Q: What does GGA-PBEsol give for CuFeSe2 (copper iron diselenide) in R-3m (C2/m starting geometry)?
A: The calculated band gap is 0.00 eV.

Q: What does MACE-MPA-0 (machine-learned potential) give for Mg3 O8 Zn5 in Amm2?
A: The energy relative to the C2 order is 3.179 meV/atom.

Task: estimate the GGA-PBEsol result for cubic pyrochlore calcium pyroniobate (biaxially strained by +1% in the (110) plane, cell otherwise fixed).
Answer: calculated smallest direct gap 1.704 eV

Q: What does PET-OMat-S (machine-learned potential) give for IrNi7Si4 in P-3m1?
A: The elastic constant C44 is 57.50 GPa, the Poisson's ratio (Hill average) is 0.363, the longitudinal speed of sound in a polycrystal is 5.880 km/s, the transverse speed of sound in a polycrystal is 2.723 km/s and the elastic Debye temperature is 407.0 K.

Task: estimate the B3LYP result for B4 zinc monoxide ((0001) plane strained biaxially by -1.5%).
Answer: calculated smallest direct gap 2.886 eV
Measurements on unstrained ZnO (P63mc) find a band gap of 3.2 eV (bulk).

Q: What does r²SCAN give for cubic lead hafnium oxide in Pm-3m (Pmmm prior to relaxation)?
A: The calculated band gap is 2.91 eV.
Experimentally, PbHfO3 (perovskite, Pbam) has a band gap of 3.4 eV (optical measurement).

Q: What does r²SCAN0 give for O6 Pb1 Sr1 Ti2 in P4mm?
A: The calculated band gap is 4.34 eV.
Experiment gives Pb0.5Sr0.5TiO3 (alloy) an optical gap of 3.55 eV (film).

Task: estimate the HSE result for an atomically thin sheet of Ga1 Sb1 Se1 Te2.
Answer: ionization energy 5.45 eV

Task: estimate the GFN1-xTB (tight binding) result for Ti3SnC4 in P-43m.
Answer: volume 12.1 Å³ per atom

Task: estimate the GGA-PBE result for CaCO3 in Pnma (+1% uniaxial strain along [001]).
Answer: energy relative to the unstrained cell 0.105 meV/atom and uniaxial stress, positive in tension 0.411 GPa

Q: What does GGA-PBE give for C4 Hf1 Si3 in P3m1?
A: The calculated smallest direct gap is 0.958 eV.

Q: What does r²SCAN0 give for CrVO4-type iron orthovanadate ([001]–[010] shear strain: +2.25%) (remark: not the ground state)?
A: The largest spin moment on one atom is 4.312 μB.
Experimentally, unstrained FeVO4 (P-1) has an ordered moment of 4.51 μB (for Fe, the largest of three sites, along the ellipse's major axis, at 2 K, by neutron diffraction).

Task: estimate the PBE+U result for Rb2LiVO4 in Cmc21.
Answer: lattice constant a 5.966 Å, lattice constant b 11.98 Å and lattice constant c 7.995 Å
As measured, it has a = 5.879, b = 11.701, c = 7.933 Å (diffraction, on the paper's own axes).

Task: estimate the PW91 result for Hf2 Nb1 O6 in P-3m1 (remark: doubtful: it includes the strain energy of another functional's geometry).
Answer: formation energy -3.13 eV per atom

Q: What does LDA give for WVSe2Te2 in P3m1 (remark: doubtful: it includes the strain energy of another functional's geometry)?
A: The formation energy is -0.41 eV per atom.

Task: estimate the PBE+D3(BJ) result for SnSiO4 in Cmmm (-2% biaxial strain in the (001) plane).
Answer: energy relative to the unstrained cell 10.49 meV/atom and mean in-plane stress, positive in tension -8.513 GPa

Q: What does PET-OMAD-S (machine-learned potential) give for WSe3 (tungsten triselenide) in P-421m (remark: doubtful: it relaxed to a cell whose proportions differ from the given one's by over 8%; without LO-TO splitting)?
A: The highest zone-center phonon is 346 cm⁻¹.

Task: estimate the HSE03 result for an atomically thin sheet of SnSe (stannous selenide) (remark: doubtful: the k-points may have missed a band edge, or a crossing of bands).
Answer: ionization energy 4.34 eV

Q: What does GGA-PBEsol give for orthorhombic nickel monogermanide in Pnma ((001) plane strained biaxially by -1.2%)?
A: The volume is 13.0 Å³ per atom.
Measurements on unstrained NiGe (Pnma) find a volume of 13.40 Å³/atom (diffraction).

Q: What does GGA-PBEsol give for Hf2 N6 Nb1 Zr3 in P3m1 ([1-100]–[0001] shear strain: +1.2%)?
A: The density of states within about 0.4 eV of the Fermi level is 0.285 states/eV per atom, the energy relative to the unstrained cell is 0.696 meV/atom and the shear stress is 1.647 GPa.

Q: What does PBE+D3 give for Cu2O (red copper oxide) in R-3m?
A: The volume is 20.0 Å³ per atom.
When Cu2O (Pn-3m) is measured, the volume is 12.96 Å³/atom (diffraction).

Q: What does GGA-PBEsol give for Al3 C3 Sc1 in P63/mmc ((0001) plane strained biaxially by +2.25%)?
A: The volume is 11.9 Å³ per atom.
In experiments on unstrained Al3 C3 Sc1 (P63/mmc), the volume is 11.68 Å³/atom (diffraction).

Q: What does GGA-PBE give for Cs1 Ga1 Se1 Te1 in Pmm2?
A: The formation energy is -0.63 eV per atom.

Q: What does rSCAN give for Mo1 W5 in Cmmm?
A: The calculated band gap is 0.00 eV.